Computed values

Compound & Space group & System & Method & Remark & Result & experimental value \\
\hline
tetragonal TiNi3Zn2 & P4/mmm & - & WC & doubtful: it includes the strain energy of another functional's geometry & ΔEf -0.33 eV per atom & - \\
rhombohedral HfZr2MoC4 & R3m & - & r²SCAN & - & volume per atom 12.1 Å³ per atom & - \\
tetragonal Cs2RhF4Cl2(100) surface & I4/mmm & thickness t = 6.9 Å & GGA-PBEsol & - & surface energy per unit area 0.13 J m-2 & - \\
CaMgP2Se6 & R3 & sheet, 3 layers & r2SCAN+D3(BJ) & - & electron effective mass m* 0.47 m0 & - \\
rhombohedral BaGe7P12 & R-3 & - & HSE & - & unit cell dimension a 12.69 Å; lattice constant c 9.342 Å & a = 12.631 Å (powder X-ray diffraction) \\
HgZn3Te4 & R3m & Bi substituting for Te (site 4 of 4), 1 in 16 & r²SCAN & - & unit cell dimension a 4.390 Å; lattice constant c 43.58 Å; average distance from the dopant site to its 4 nearest neighbors 2.672 Å; volume change per atom 0.294 % & - \\
tetragonal ScPd5S & P4/mmm & - & HSE & - & D(E) averaged from about 0.4 eV below to about 0.4 eV above EF 0.312 states/eV per atom & - \\
monoclinic scandium(III) selenide (Sc2Se3) & C2/c & neutral native Se interstitial (Se_i), calculated in a cell of 30 atoms & r²SCAN & - & displacement d_max of the most displaced host atom 1.153 Å & - \\
Co4PtNi8 & C2/m & - & PBEsol+DMFT & - & long-time d-shell moment in the paramagnet (maximum over sites) 1.322 μB; maximum instantaneous local moment of a d shell 1.774 μB; quasiparticle mass enhancement 2.818 & - \\
orthorhombic Ta2RuCo5 & Cmmm & Pd-for-Ru substitution (PdRu), 1 out of 4 & r2SCAN+rVV10 & - & substitution energy -0.14 eV & - \\
hexagonal La5CuBi3 & P63/mcm & Ca-for-La substitution (CaLa) (8-fold site), 1 out of 20 & GGA-PBEsol & - & D(E) averaged from about 0.4 eV below to about 0.4 eV above EF 1.038 states/eV per atom & - \\
trigonal Zn6S5Se & P31m & neutral vacancy on the S sublattice (VS) (site 2 of 2), calculated in a cell of 36 atoms & sX-LDA & - & calculated largest gap near EF 2.668 eV; calculated occupied-unoccupied gap 2.668 eV & - \\